PBE0@PBE run on CdSn2O5 [Cmcm] finished: calculated band-gap energy = 2.46 eV
SevenNet-l3i5 (machine-learned potential) run on rock-salt ScN [Fm-3m], +1% biaxial strain in the (001) plane finished: strain energy Es = 2.865 meV per atom, mean in-plane stress (negative in compression) = 3.902 GPa
DFT (PBE) run on monoclinic Ni4SrAs6 [C2/c, #15] finished: magnetic moment per atom = 0.00 μ_B/atom
DFT (LDA) run on rhombohedral AlScGaInO6 [R3, #146], +0.5% uniaxial deformation along [0001] finished: effective mass of electrons = 0.35 m₀
PET-OMat-S (machine-learned potential) run on tetragonal ZnAuLa2 [P4/mmm, #123], ε_biax = +1.6% in the (001) plane finished: strain energy Es = 2.998 meV per atom, mean in-plane stress (negative in compression) = 1.173 GPa
PBE+D3 run on trigonal ordered InTe0.5Se0.25S0.25 [P3m1, #156], +0.5% uniaxial deformation along [11-20] finished: cell volume per atom = 32.6 Å3/atom
PBE+D3(BJ) run on monoclinic SnSSe [P2/m, #10], +2% uniaxial deformation along [001] (remark: doubtful: the pseudopotential, basis or grid may have caused an error) finished: lowest zone-center optical phonon frequency (negative if imaginary) = 65.27 1/cm
PET-MAD-S 1.6 (machine-learned potential) run on hexagonal Mo3TaAs4 [P-6m2, #187], +1% uniaxial deformation along [0001] finished: strain energy Es = 1.769 meV per atom, tension-positive uniaxial stress = 3.490 GPa
RPBE run on Ti2TaRu3Ge3 [Amm2] finished: near-Fermi-level density of states (DOS, window half-width ≈ 0.2 eV) = 0.602 states/eV per atom
MACE-MPA-0 (machine-learned potential) run on orthorhombic TaTiPb2O6 [Pmm2, #25], under 1.5 GPa pressure finished: cell volume per atom = 13.1 Å3/atom
DFT (r2SCAN) run on MoSSe, two-dimensional crystal, in-plane εxx = εyy = +3% finished: strain energy Es = 25.08 meV per atom, average in-plane stress (tensile positive) = 4.271 N/m
DFT (r2SCAN) run on monoclinic NbTaO5 [C2/m, #12], under 2 GPa pressure finished: calculated band-gap energy = 2.30 eV
GW (G0W0 from PBEsol) run on cubic ZnS, +2% uniaxial deformation along [111] finished: calculated direct band gap = 3.212 eV [experimental value: unstrained ZnS (sphalerite, F-43m): band gap 3.6 eV (at Γ)]
revPBE run on tetragonal MnCaSi [P4/nmm, #129], -0.75% uniaxial deformation along [001] finished: magnetic moment per atom = 0.72 μ_B/atom
DFT (LDA) run on cubic PbSe [F-43m, #216] (remark: doubtful: it includes the strain energy of another functional's geometry) finished: total energy with respect to the NaCl-type structure = 304.5 meV per atom
DFT (PBEsol) run on monoclinic GaScBN3 [Cm, #8] finished: mean distance between the scandium site and the 4 closest atoms = 2.071 Å
TPSS run on monoclinic Ga2Si2O7 [C2/c, #15] (remark: doubtful) finished: reciprocal of the direction-averaged inverse hole effective mass = 3.881 m₀
DFT (PBE) run on orthorhombic CoNaO2 [Pmmn, #59], +2% strain along [001], no Poisson relaxation finished: highest spin magnetic moment among all atomic sites = 1.598 Bohr magnetons, strain energy Es = 2.140 meV per atom, tension-positive uniaxial stress = 3.527 GPa
PBE+D2 run on H2MnO2, two-dimensional crystal, in-plane εxx = εyy = +2% finished: highest spin magnetic moment among all atomic sites = 4.193 Bohr magnetons
optB86b-vdW run on cubic RhRu3 [Pm-3m, #221] finished: near-Fermi-level density of states (DOS, window half-width ≈ 0.2 eV) = 0.981 states/eV per atom, Fermi-surface average of vF = 6.151 10⁵ m/s
DFT (PBE) run on triclinic SnCdSiGeO7 [P1, #1], ε_biax = +2% in the (001) plane finished: cell volume per atom = 13.2 Å3/atom
SCAN run on thortveitite-type Y2Si2O7 finished: effective mass of electrons = 0.54 m₀
DFT (LDA) run on trigonal PtSeTe [P3m1, #156] finished: formation enthalpy = -0.41 eV/atom
PBE+D3(BJ) run on TiSn2S2Se4 [P3m1] finished: calculated band-gap energy = 0.00 eV
PET-OMat-S (machine-learned potential) run on MnFe2PdNi8 [P4mm], -0.75% uniaxial strain along [001] finished: cell volume per atom = 11.5 Å3/atom
GW (G0W0 from PBE) run on w-AlN, ε_biax = +1.6% in the (10-10) plane finished: calculated direct band gap = 5.926 eV [experimental value: unstrained AlN (P63mc): band gap 5.9 eV]
DFT (PBE) run on orthorhombic In2Co3Mn3N2 [Pmmm, #47] (remark: doubtful: it includes the strain energy of another functional's geometry) finished: formation enthalpy = -0.08 eV/atom
DFT (PBE) run on hexagonal InTe [P6_3/mmc, #194] finished: formation enthalpy = -0.29 eV/atom [experimental value: InTe (I4/mcm): formation enthalpy -71.2 kJ/mol (298.15 K, direct synthesis in a calorimetric bomb)]
PBE+U run on trigonal IrRuEuP2 [P3_221, #154] finished: highest spin magnetic moment among all atomic sites = 6.690 Bohr magnetons
HSE06@PBE run on GaAl3As4 [Cm] finished: calculated band-gap energy = 1.76 eV [experimental value: Ga0.25Al0.75As (alloy, F-43m): band gap 2.0 eV (300 K, indirect, Schottky barrier photoresponse)]
r²SCAN+rVV10 run on monoclinic SnCl4 [P2/c, #13], ε_biax = +2.4% in the (001) plane finished: calculated direct band gap = 2.928 eV
DFT (PBE) run on CdZnSSe [Pmm2], -0.8% biaxial strain in the (001) plane finished: lattice parameter a = 4.042 Å, lattice parameter b = 4.091 Å, cell length c = 5.943 Å, theoretical density = 4.881 g/cm³, mean NN distance = 2.457 Å, minimum first-shell coordination distance d_min of S = 2.392 Å